| compound | symmetry | system | experimental value | method | cell volume per atom [Å3/atom] |
|---|---|---|---|---|---|
| monoclinic C6H5N3OS | P2_1, no. 4 | at 6 GPa | C6H5N3OS (P21) at ambient pressure: volume 10.86 Å³/atom (diffraction) | PBEsol+D3(BJ) | 8.0 |